Simulation summary

eulytine (Bi4O12Si3), substitutional vanadium impurity at the Si site, 1 of 6 replaced by DD-RSH-CAM (remark: doubtful) => calculated widest gap near the Fermi level 5.597 eV [expt.: undoped Bi4O12Si3 (I-43d): optical gap = 4.35 eV (single crystal, transmission cut-off wavelength)]
orthorhombic Fe6Ni5Pd [Cmmm], v_Fe× center (next to 4 Fe, 6 Ni and 2 Pd), 36-site supercell by r2SCAN+rVV10 (remark: doubtful) => net spin moment of the cell 61.04 μB
Hf3Nb3TiC7 [Cm], neutral C vacancy (site 3 of 7), 42-atom cell, from the pure elements by r²SCAN => formation energy 0.42 eV
tetragonal AmBrO [P4/nmm] by GGA-PBEsol (remark: doubtful) => density of states within about 0.4 eV of the Fermi level 1.425 states/eV per atom, spin polarisation near the Fermi level 100 %
monoclinic CGeSiSn [Pm], v_C× center (next to 1 Si), supercell size: 32 atoms, reference: pure elements by r2SCAN+SOC (remark: doubtful: it includes the strain energy of another functional's geometry) => formation energy -0.01 eV
rhombohedral GdMg2Ni9 [R-3m], v_Ni× center (site 3 of 3), 36-site supercell by GGA-PBEsol => mean outward shift of the defect site's first shell of neighbours -0.027 Å, largest shift of a host atom 0.048 Å
tetragonal SrHfO3 [I4/mcm], Lu substituting for Hf, 1 in 6 by HSE => substitution energy 3.91 eV
tetragonal Ba3N2NiO [P4/mmm], S_N center, 1 of 8 replaced by r2SCAN+rVV10 => net spin moment of the cell 7 μB, largest spin moment on one atom 1.081 μB
tetragonal CdLiPSe4 (1 0 0) surface [I-4], thickness t = 6.2 Å by HISS+SOC => ionization potential 6.87 eV
monoclinic Hf2NiPdSi4 [Pm], Ge_Si center (site 4 of 4), 1 of 16 replaced by r2SCAN+SOC => density of states within about 0.4 eV of the Fermi level 0.443 states/eV per atom
monoclinic ordered Hf0.25Ti0.75O2 [Cm], Nb_Ti center (site 2 of 3), 1 of 9 replaced by HSE => calculated widest gap near the Fermi level 3.705 eV, calculated gap between filled and empty levels 0.000 eV
rhombohedral CoIrO6Sr3 [R-3c], Nb_Ir center, 1 of 4 replaced by r²SCAN => density of states within about 0.4 eV of the Fermi level 0.294 states/eV per atom, spin polarisation near the Fermi level -79.85 %, net spin moment of the cell 14 μB, largest spin moment on one atom 2.723 μB
orthorhombic CsI5Tl4 [Immm] by LDA (remark: doubtful) => hole mass (harmonic mean over directions) 0.710 m_e
orthorhombic HfPTe [Immm] by HSEsol => calculated band gap 0.00 eV
Sr2Ir4InGe3 [C222], As substituting for Ge (4-fold site), 1 in 9 by GGA-PBEsol => density of states within about 0.4 eV of the Fermi level 0.458 states/eV per atom
monoclinic Ge7SSe2Te4 [Cm], Se_Te× center (site 3 of 4), 42-site supercell by r²SCAN => mean outward shift of the defect site's first shell of neighbours -0.065 Å, largest shift of a host atom 0.157 Å